Formula & Space group & Case & Functional & Density of states within about 0.2 eV of the Fermi energy [states/eV per atom] & avg. Fermi velocity v$_{F}$ [10⁵ m/s] & Spin polarization around the Fermi energy [%] & Maximum site-projected spin moment [Bohr magnetons] & Strain energy E$_{s}$ [meV/atom] & Axial stress under uniaxial loading (tensile positive) [GPa] & expt. \\
\hline
FeNi$_{3}$ & I4/mmm, No. 139 & ε_[110] = +1.5%, uniaxial & PBE & 1.020 & 2.377 & -68.51 & 2.834 & 1.768 & 3.494 & unstrained FeNi3 (Pm-3m): ordered moment 2.97 μB (for Fe, neutron diffraction) \\